Calculated properties

Crystal, Symmetry, Case, Method, Remark, Result, lab value
Fe5Co2, "Fmmm, #69", "+2.4% biaxial strain in (001), no Poisson relaxation", MACE-MPA-0 (machine-learned potential), -, E_strained − E_unstrained 20.37 meV/atom; average of the two in-plane principal stresses (tension taken as positive) 10.94 GPa, -
NaIn3, Pm-3m, -, AM05, doubtful, density of states within about 0.2 eV of the Fermi energy 0.497 states/eV per atom; average Fermi velocity 10.19 10⁵ m/s, -
Ga7Te10, "R32, #155", "+2% biaxial strain in (0001), no Poisson relaxation", GGA-PBE, -, average electron effective mass 0.96 m0, -
rutile TiO2, P42/mnm, +1.5% biaxial strain in the (001) plane, GGA-PBEsol, -, computed minimum vertical band gap 1.866 eV, "unstrained TiO2 (rutile, P42/mnm): smallest direct gap = 3.2 eV"
MnZn4S5, "P3m1, #156", shear strain of +1.5% between the [0001] and [1-100] directions, GGA-PBE, -, magnetization M 0.50 μB/atom, -
Al4PAs2Sb, "P3m1, #156", -, MACE-MPA-0+D3(BJ) (machine-learned potential), -, enthalpy of formation -0.34 eV atom⁻¹, -
Ni, -, -, GGA-PBEsol, -, compression modulus 232 GPa, "bulk modulus = 176 GPa (fcc, polycrystal)"
CaMg2Sb2, "P-3m1, #164", "+1.5% biaxial strain in (0001), no Poisson relaxation", GGA-PBEsol, -, lowest zone-center optical phonon frequency (negative if imaginary) 74.83 cm^-1, -
RuSbBr6, "P-31m, #162", -, PBE+D3(BJ), -, density of states within about 0.2 eV of the Fermi energy 0.755 states/eV per atom; DOS spin polarization near E_F -76.67 %; largest on-site spin moment 0.621 Bohr magnetons, -
rock-salt YS, Fm-3m, -, PW91, -, density of states within about 0.2 eV of the Fermi energy 0.452 states/eV per atom; average Fermi velocity 8.837 10⁵ m/s; VRH shear modulus G 45.45 GPa; E_Hill 117.5 GPa; C11 235.2 GPa; C12 24.28 GPa, "shear modulus = 48.88 GPa (NaCl type, polycrystal), Young's modulus = 125.5 GPa (single crystal, isotropic average of ultrasonic single-crystal elastic constants), C11 = 250 GPa, C12 = 20 GPa"
ordered Zr0.5Ti0.5O2, "P-4m2, #115", -, GGA-PBE, -, lattice parameter along the a axis 3.513 Å; c-axis lattice parameter 5.283 Å; crystal density 5.173 g/cm³; average nearest-neighbor distance ⟨d_NN⟩ 1.988 Å, "Zr0.5Ti0.5O2 (orthorhombic, Pbcn): density = 5.15 g/cm³ (theoretical density from unit cell)"
YNbO4, P21/c, -, MACE-MPA-0 (machine-learned potential), without LO-TO splitting, maximum zone-center phonon frequency (no LO-TO splitting) 769 cm^-1, "YNbO4 (M fergusonite (monoclinic), C2/c): highest zone-centre phonon = 815 cm⁻¹ (powder, Raman-active modes only, Raman spectroscopy)"
KFeTi2O6, P4/mmm, -, GGA-PBE, -, density of states within about 0.2 eV of the Fermi energy 0.176 states/eV per atom; DOS spin polarization near E_F -92.77 %; largest on-site spin moment 3.836 Bohr magnetons, -
ordered Sn0.5Ge0.5, "P63mc, #186", under uniaxial strain of -0.8% in the [11-20] direction, r²SCAN, without LO-TO splitting, maximum zone-center phonon frequency (no LO-TO splitting) 238 cm^-1, -
Zn2Al5, "C2/m, #12", (001) in-plane biaxial strain of +3%, r²SCAN, doubtful, E_strained − E_unstrained 13.47 meV/atom, -
C14 TiCr2, P63/mmc, -, GGA-PBEsol, -, V/N 13.0 Å3/atom, volume = 14.05 Å³/atom (diffraction)